First-principles data

With r²SCAN, we obtain for LuCuOTe (P4/nmm) a volume of 18 Å³ per atom.
Calculations on TaRu2Ti (Fm-3m) with r²SCAN yield an electron-phonon coupling constant λ of 0.727 and an electrons' mean free path at 300 K of 4.312 nm.
Calculations on Ta<sub>4</sub>V<sub>2</sub>C<sub>3</sub> (P3m1) with WC yield a density of states within about 0.2 eV of the Fermi level of 0.341 states/eV per atom.
With DD-RSH-CAM, we obtain for Na2SnO3 (C2/c) a computed band gap of 5.9 eV.
Calculations on titanium(II) chloride (TiCl<sub>2</sub>) (R3m) with r²SCAN+rVV10 yield a volume of 19 Å³ per atom.
Calculations on A15 V<sub>3</sub>Ir (+2.25% shear strain between [001] and [110]) with HISS (remark: without LO-TO splitting) yield a highest zone-center phonon of 338 cm⁻¹.
Calculations on delafossite AgInO2 (R-3m) with HSE yield a computed band gap of 1.6 eV. Experimentally, it has a band gap of 1.92 eV (α, delafossite).
Calculations on CoNiAgIr (Pmm2) (+0.5% uniaxial strain along [010]) with r²SCAN yield a density of states within about 0.2 eV of the Fermi level of 0.912 states/eV per atom, a mean Fermi velocity of 2.653 10⁵ m/s, a spin polarisation near the Fermi level of -54.65 %, a largest spin moment on one atom of 2.153 μB, an energy relative to the unstrained cell of 0.309 meV/atom and a uniaxial stress, positive in tension of 1.219 GPa.
With DD-r²SCANH+SOC, we obtain for Mg3ZnGe2O8 (R-3m) a computed band gap of 6.1 eV.
Calculations on scheelite-type lutetium vanadate (I4<sub>1</sub>/a) (+2.4% biaxial strain in the (110) plane) with TPSSh yield a computed band gap of 3.5 eV. In experiments on unstrained LuVO4 (I41/amd), the band gap is 3.87 eV (luminescence excitation spectra).
With r²SCAN, we obtain for Ag<sub>5</sub>Au (Pmmm) a formation energy of 0.0 eV per atom.
With r²SCAN, we obtain for pyrite-type GeN2 (Pa-3) (+1.5% biaxial strain in the (001) plane, other dimensions held) a lowest optical phonon at the zone centre (negative if imaginary) of 216.9 cm⁻¹, a mean electronic relative permittivity of 6.997 and a long-wavelength refractive index (mean over directions) of 2.645.